DFT results

Compound; Symmetry; System; Method; Remark; Result; measured
(001) baddeleyite-type TaNO surface; -; d_slab = 10.3 Å; PBE; -; valence band maximum below the vacuum level 6.93 eV; -
Al2O3 (aluminium oxide); -; (100) film, thickness of about 12 Å, with substitution of the outermost Al by Ga; HSE06@PBE; -; electron affinity (EA) 2.99 eV; -
ZnTiO2Cl2; -; S incorporated on the Cl sublattice (next to 2 Ti) in a sheet, 1 in every 8 substituted; HSE03; doubtful; calculated largest gap near EF 1.925 eV; -
In2AlGa5; Fmmm; Hg incorporated on the Ga sublattice (12-fold site), x_Hg = 20%; PBE; doubtful; unit-cell edge length c 12.73 angstrom; -
SrCoNiAs2; I-4m2; -; PBE; -; "electronic DOS in a window of about ±0.2 eV centered on the Fermi energy 0.848 states/eV per atom; spin polarisation near the Fermi level -19.02 %; largest local spin magnetic moment μ_spin 0.869 μ_B"; -
Al2GaP2As; P3m1; neutral Al vacancy (next to 4 P), 24-atom cell; HSE06; doubtful: the moment doesn't fit the electron count, so bands are partly filled on this k-mesh; "calculated largest gap near EF 1.167 eV; calculated E_LUMO − E_HOMO 0.000 eV; total spin moment ms of the cell 1.5 μ_B; largest local spin magnetic moment μ_spin 0.263 μ_B"; -
GeIn2Te4; -; neutral In antisite on the Ge site in a sheet, 28 atoms per supercell, pure elements as reference; r2SCAN; doubtful: the cell's symmetry or starting geometry may have kept it from a lower structure; formation energy E_f -0.91 eV; -
Zr5CN4; C2/m; neutral N vacancy (site 2 of 2), 30-atom cell, from the pure elements; PBEsol; -; formation energy E_f 3.45 eV; -
CsCaCl3 (cesium calcium chloride); Cmmm; neutral vacancy on the Cs sublattice, -1.5% biaxial strain in the (110) plane of the ordered structure, 30-atom supercell; PBE; -; "calculated largest gap near EF 5.528 eV; calculated E_LUMO − E_HOMO 0.000 eV"; -
Pd (palladium); -; (001)-oriented surface, d_slab = 11.6 Å; PBEsol; -; electronic DOS in a window of about ±0.2 eV centered on the Fermi energy 2.135 states/eV per atom; -
(11-20) 2H delafossite AuAlO2 surface; -; d_slab = 7.3 Å; PBE; -; electron affinity (EA) 4.10 eV; -
(001) C49 titanium disilicide surface; Cmcm; d_slab = 8.9 Å; PBE; -; electron work function 4.57 eV; TiSi2 (Fddd): work function 3.95 eV
MgHgI4; P2_1/m; sheet, 1 layer thick; HSE06@PBE; -; valence band maximum below the vacuum level 6.78 eV; -
NaLi6Sc; R-3m; (10-10) surface, 4.3 Å film; PBEsol; -; surface energy σ 0.59 J/m2; -
(100) In3PAs2 surface; Imm2; d_slab = 4.3 Å; PBEsol; -; calculated smallest valence-to-conduction band gap at the same k-point 1.641 eV; bulk In3PAs2 (alloy, F-43m): band gap 0.7 eV (0 K, transmission edge and photoluminescence)
TiWO4; P-42_1m; -; PBEsol; -; electronic DOS in a window of about ±0.4 eV centered on the Fermi energy 0.505 states/eV per atom; -
GeSi2; C2/m; (001) surface, 3.8 Å film, hydrogen-capped; HSE06@PBE; -; valence band maximum below the vacuum level 5.40 eV; -
Al2Cu; P-3m1; neutral H interstitial, under +2% of biaxial strain in the (0001) plane ({111} on the underlying cubic axes), 27-atom cell, Al-rich; SCAN; doubtful: it includes the strain energy of another functional's geometry; formation energy E_f 0.58 eV; -
(0001) hcp elemental silver surface; P6_3/mmc; d_slab = 19.1 Å; PW91; -; electronic DOS in a window of about ±0.2 eV centered on the Fermi energy 0.288 states/eV per atom; -
B3Al2As5; C2; -; HSE06@PBE; -; calculated smallest valence-to-conduction band gap at the same k-point 2.313 eV; -
Sc9B3InSn2; P-3m1; -; SevenNet-0 (machine-learned potential); -; bulk modulus B0 78 GPa; -
PbGe3STe2Se; Pm; -; rev-vdW-DF2; -; V/N 26.5 Å3/atom; -
Ta2Si (ditantalum silicide); I4/mcm; neutral vacancy on the Si sublattice, in the silicon-rich limit, using a cell of 24 atoms; PET-OMAD-S (machine-learned potential); -; formation energy E_f 3.27 eV; -
AlAs (aluminum arsenide); -; (110)-oriented surface, d_slab = 6.1 Å; HSEsol; -; calculated band gap Eg 0.90 eV; bulk AlAs (F-43m): band gap 2.2 eV (298 K)
AgO4I; I-42m; (100) surface, 5.2 Å film; RPBE; -; calculated band gap Eg 1.15 eV; bulk AgO4I (I41/a): band gap 1.69 eV (direct)
MgSiO3 (magnesium metasilicate); C2/m; Al incorporated on the Mg sublattice, 1 in every 6 substituted; PBE; doubtful; "total spin moment ms of the cell 0.332 μ_B; largest local spin magnetic moment μ_spin 0.054 μ_B"; -
GaN (gallium(III) nitride); -; (10-10)-oriented surface, d_slab = 11.2 Å; PBE0@PBE; -; valence band maximum below the vacuum level 6.85 eV; "GaN (P63mc): ionisation energy 7.5 eV (p-type; sum of electron affinity and band gap)"
WMoSe2Te2; P-6m2; neutral vacancy on the Se sublattice, -0.75% biaxial strain in the (0001) plane of the ordered structure, 24-atom supercell; r2SCAN+rVV10; -; calculated E_LUMO − E_HOMO 0.051 eV; -
Zr4Al2SbP; Pm; -; PBEsol; -; "ρ 6.208 g/cm^3; mean nearest-neighbour distance 2.668 angstrom; unit-cell edge length a 5.432 angstrom; unit-cell edge length b 3.889 angstrom; unit-cell edge length c 7.236 angstrom; β angle of the conventional unit cell 90.16 °"; -
(11-20) InGaN2 surface; R-3m; d_slab = 6.3 Å; r2SCAN; -; surface energy σ 1.52 J/m2; -
IrPtSi2; Pmc21; -; optB88-vdW; -; electronic DOS in a window of about ±0.2 eV centered on the Fermi energy 0.148 states/eV per atom; -
NiAg3; -; (111) film, thickness of about 9 Å, with substitution of the outermost Ag by Pt; PBEsol; -; electron work function 5.65 eV; -